Au2Cu3InSn6 [R-3], neutral Cu vacancy (next to 1 Au, 1 In and 6 Sn), 24-atom cell, from the pure elements by r2SCAN+SOC (remark: doubtful: it includes the strain energy of another functional's geometry) → ΔEf 0.11 eV
CoNi5 [P2/m], (001) surface, 12.0 Å film by vdW-DF-cx → D(E) averaged from about 0.2 eV below to about 0.2 eV above EF 1.433 states/eV per atom, spin polarization near the Fermi level -76.45 %, largest local magnetic moment (spin contribution) 1.708 μB
Zr2VSe6, Sb substituting for Se in a sheet, 1 in 24 by DFT-HSE06 (remark: doubtful: it includes the strain energy of another functional's geometry) → substitution energy 0.88 eV
CsCl-type AuSc, (110) slab, 9.5 Å thick film by HSEsol → calculated bandgap energy 0.00 eV [experimental value: bulk AuSc (CsCl type, Pm-3m): band gap 0 eV (a metal, no gap)]
Ni2PdFe2 [P4/mbm, no. 127] by DFT-PBEsol → lowest zone-centre optic mode frequency (negative when imaginary) 59.98 1/cm
AuAgCu2 [Pmmm], (110) surface, 6.6 Å film by EAM (force field) → surface energy σ 1.19 J m⁻²
Al6Pd5 [C2/m, no. 12] by vdW-DF-C09 → D(E) averaged from about 0.4 eV below to about 0.4 eV above EF 0.306 states/eV per atom
Ca5Y3S8 [R-3m], Pb substituting for Ca (site 1 of 3), 1 in 10 by DFT-r2SCAN → cell parameter a 7.956 angstrom, lattice constant c 19.58 angstrom, avg. dopant–NN distance (6 neighbors) 2.886 angstrom, volume change per atom 1.248 %
FeCaOSe [P21, no. 4] by DFT-PBEsol → largest local magnetic moment (spin contribution) 2.812 μB [experimental value: FeCaOSe (Cmc21): ordered moment 3.52 μB (for Fe, 5 K, powder neutron diffraction)]
MoIr2Al [P4/mmm] by DFT-HSE06 → calculated bandgap energy 0.00 eV
Al2B5N7 [Cm, no. 8], neutral N vacancy defect (VN) (site 4 of 4), 42-atom supercell, referenced to the pure elements by MACE-MPA-0 (machine-learned potential) (remark: doubtful: it includes the strain energy of another functional's geometry) → ΔEf 6.46 eV
Ga3Al2P2As3 [C2], Fe substituting for Ga (next to 3 As and 1 P), 1 in 9 by DFT-PBEsol (remark: doubtful: the moment doesn't fit the electron count, so bands are partly filled on this k-mesh) → net spin magnetic moment per cell 4.778 μB, largest local magnetic moment (spin contribution) 3.200 μB
Al2PBi [I-42d, no. 122] by DFT-PBEsol → volume per atom 25.4 Å3/atom
Sc2FeAg [P4/mmm] by DFT-r2SCAN → D(E) averaged from about 0.4 eV below to about 0.4 eV above EF 0.474 states/eV per atom
AgCu3Zr2Si4 [C222, no. 21] by DFT-r2SCAN → density 6.593 g/cm^3, avg. NN distance rNN 2.440 angstrom, cell parameter a 5.356 angstrom, unit cell dimension b 10.41 angstrom, lattice constant c 5.361 angstrom, mean separation ⟨d⟩ between copper and its 8 closest neighbors 2.528 angstrom
cubic double perovskite NbAlSr2O6, substitutional Ru on the Al site (RuAl), 1/4 substitution by DFT-HSE06 (remark: doubtful: it includes the strain energy of another functional's geometry) → substitution energy 5.79 eV